First-principles data

At the r2SCAN+U level, Na2CuV2O8 in P21 shows a theoretical density of 3.00 g/cm³ and a signed distance to the hull of all other phases (positive above) of 136 meV per atom.

According to HSE06+D3, In$_{7}$TlP$_{8}$S$_{32}$ in P$\bar{4}$, #81 has a computed E$_{g}$^SOC of 2.71 eV, a theoretical density of 3.41 g/cm³ and a signed distance to the hull of all other phases (positive above) of 14 meV per atom.

At the r2SCAN level, Sc$_{3}$B$_{5}$Sb in P$\bar{3}$m1, #164 shows a theoretical density of 4.48 g/cm³, an E$_{coh}$ per atom of 5.86 eV/atom and a DOS at the Fermi level of 0.349 per eV per atom.

According to r2SCAN+U, Mn$_{2}$Mg$_{3}$O$_{6}$ in C2/m, #12 has a formation energy of -2.57 eV/atom.

At the r2SCAN level, LiMg4RhF12 in I41md shows a formation energy of -3.29 eV/atom.

At the r2SCAN level, InTcFe$_{2}$ in I4/mmm, #139 shows an incompressibility of 147 GPa.

At the PBEsol level, Al$_{3}$MoVSi in Pc, #7 shows a modulus of elasticity in shear of 58 GPa and a Young modulus of 153 GPa.

At the r2SCAN level, the (010) face of AcBaSiO$_{3}$N in Pnma, #62 shows a specific surface energy of 1.09 J m-2.

According to r2SCAN+U, RuNi$_{23}$O$_{24}$ in C2/m, #12 has a largest site-resolved magnetic moment of 1.66 μB, a magnetisation μ$_{0M}$ of 0.05 T and an energy by which FM order is favored over the best competing order of -102 meV per magnetic atom.

According to r2SCAN, Bi$_{2}$Al$_{6}$Co$_{8}$Na in P4/mmm, #123 has a largest site-resolved magnetic moment of 0.84 μB, a magnetisation μ$_{0M}$ of 0.00 T, a Fermi-level spin polarization magnitude of 0.00 % and an energy by which FM order is favored over the best competing order of -16.7 meV per magnetic atom.

According to r2SCAN, Al$_{2}$Ni$_{20}$VB$_{6}$ in F$\bar{4}$3m, #216 has a theoretical density of 8.00 g/cm³, an E$_{coh}$ per atom of 5.26 eV/atom and a DOS at the Fermi level of 0.542 per eV per atom.

At the r2SCAN+rVV10 level, the H$_{i}$ defect in tantalum tetratelluride in P4/mcc, #124 shows a H–host binding energy for a single guest atom of -0.48 eV, an effective volume of one added hydrogen atom of 3.2 Å^3 and a net spin moment change of the simulation cell after inserting one hydrogen atom of 0.00 μB.

At the the study of adsorption in BEEF-vdW (on RPBE's structures) level, the (112) surface of Ti2Al5Ge in P-4m2 (slab: large) shows a BEEF-vdW ensemble uncertainty in the H adsorption energy of 0.07 eV, a BEEF-vdW ensemble uncertainty in the N adsorption energy of 0.39 eV and a Bayesian error estimate (BEEF-vdW) for the difference in hydrogen and nitrogen adsorption energies of 0.34 eV.

At the r2SCAN level, Cd$_{18}$Zr$_{36}$N$_{19}$ in P3m1, #156 shows an incompressibility of 128 GPa.

According to HSE06, Sn$_{9}$In$_{2}$Cd$_{11}$Li$_{18}$S$_{39}$ in P1, #1 has a computed minimum vertical gap between the valence and conduction bands of 2.20 eV and a computed E$_{g}$^SOC of 2.20 eV.

According to r2SCAN+rVV10, BaLiSb in P6$_{3}$/mmc, #194 has an atomic volume of 31.7 Å3/atom. As measured, it has a volume of 31.22 Å³/atom (293 K, diffraction).

According to r2SCAN, AlSi$_{23}$C$_{23}$N in P3m1, #156 has a theoretical density of 3.22 g/cm³, a signed distance to the hull of all other phases (positive above) of 30 meV per atom and an E$_{coh}$ per atom of 6.38 eV/atom.

According to r2SCAN, Ni$_{2}$Co$_{3}$W in P$\bar{6}$2m, #189 has an incompressibility of 249 GPa.

According to r2SCAN+rVV10, CuYCs$_{2}$P$_{2}$ in P$\bar{4}$m2, #115 has an incompressibility of 30 GPa.

According to r2SCAN+rVV10, LaC$_{6}$ in P6$_{3}$/mmc, #194 has an incompressibility of 192 GPa.

According to r2SCAN+rVV10, Ga$_{2}$InSb$_{3}$ in Cc, #9 has a theoretical density of 5.65 g/cm³, a signed distance to the hull of all other phases (positive above) of 7 meV per atom and an E$_{coh}$ per atom of 3.05 eV/atom.

According to r2SCAN+rVV10, AlIn$_{2}$As$_{3}$ in Pmn2$_{1}$, #31 has a theoretical density of 5.09 g/cm³, a signed distance to the hull of all other phases (positive above) of 12 meV per atom and an E$_{coh}$ per atom of 3.47 eV/atom.

According to r2SCAN, the (010) face of ZnMg$_{2}$ in Ibam, #72 has a specific surface energy of 0.92 J m-2.

At the r2SCAN+rVV10 level, the (0001) surface of Ga2GeTe2 in P3m1 shows a specific surface energy of 0.12 J m-2.

At the HSE06 level, AlGaCs$_{2}$Se$_{4}$ in C2/c, #15 shows a computed band gap of 3.11 eV.

According to r2SCAN, the (101) face of CuPt$_{2}$Sr$_{3}$ in Pnma, #62 has a work function of 2.57 eV.

At the G0W0 from r2SCAN, with the vacuum from r2SCAN level, the (201) face of Sc$_{2}$BeMgO$_{5}$ in Pbam, #55 shows a G0W0 ionization potential of the most stable surface of 7.67 eV and an electron affinity χ of the lowest-energy surface from G_0W_0 of 0.52 eV.

According to r2SCAN+rVV10, BaLaBeO3F in C2/m has an atomic volume of 14.0 Å3/atom.

At the HISS level, AlGa$_{11}$O$_{18}$ in P3, #143 shows a computed HISS band gap of 6.07 eV.

At the r2SCAN level, Zr$_{5}$B$_{8}$Sb$_{2}$ in P$\bar{6}$m2, #187 shows a computed band gap of 0.00 eV.

According to r2SCAN, ThY$_{7}$N$_{8}$ in P4$_{3}$32, #212 has a modulus of elasticity in shear of 120 GPa and a Young modulus of 291 GPa.

According to r2SCAN+rVV10, ZnCa$_{3}$NaAsSe$_{3}$ in P4/nmm, #129 has a computed band gap of 0.92 eV.